Calculated properties

## orthorhombic MnVO4 [No. 65]
HSEsol results
theoretical band gap: 0.0 eV

## zinc-blende gallium nitride
BLYP results
theoretical band gap: 1.3 eV
measured: band gap 3.3 eV (zincblende, 0 K)

## tetragonal thorium oxyselenide (100) [No. 129], 6.0 Å thin film
PBEsol results
theoretical band gap: 1.9 eV
measured: bulk ThOSe (P4/nmm): band gap 1.65 eV (single crystal, single-crystal optical absorption)

## TiRuO4 [Cmmm], (100) surface, 12.9 Å film
WC results
theoretical band gap: 0.0 eV

## hexagonal MoPI [No. 186], 2D sheet, N = 3 layers
r2SCAN results
theoretical band gap: 0.0 eV

## WC-type tantalum arsenide
MS2 results
theoretical band gap: 0.0 eV

## orthorhombic hafnium oxide (001) [No. 61], 15.1 Å thin film
HSE06@PBE results
theoretical band gap: 5.1 eV
measured: HfO2 (phase not stated): band gap 6.0 eV (gate oxide)

## BeGeAs2 [R3m], (11-20) surface, 7.6 Å film
WC results
theoretical band gap: 0.3 eV

## beta-antimony tetroxide (001) [No. 15], 6.5 Å thin film
WC results
theoretical band gap: 0.0 eV
measured: bulk SbO2 (Pna21): band gap 3.26 eV (powder, UV-vis absorption at room temperature)

## rhombohedral Al2CS [No. 160]
HSE06@PBE results
theoretical band gap: 1.8 eV

## rhombohedral ordered Mg0.5Zn0.5O (11-20) [No. 160], 9.7 Å thin film
PBE0@PBE results
theoretical band gap: 4.4 eV
measured: Mg0.5Zn0.5O (alloy, P63mc): band gap 4.5 eV (film)

## cubic Cs2SrPbF6 [No. 225]
PBE0@PBE results
theoretical band gap: 7.0 eV

## MoPt2-type VNi2 (100), 5.1 Å thin film
PBE results
theoretical band gap: 0.0 eV

## InGa5Te6 [Cm]
r2SCAN+D3(BJ) results
theoretical band gap: 1.3 eV

## Ag3Sn, (100) slab, thickness ≈ 7 Å
PBE results
theoretical band gap: 0.0 eV

## Pb2AlTaO6 [P4/mmm]
HSE06@PBE results
theoretical band gap: 2.9 eV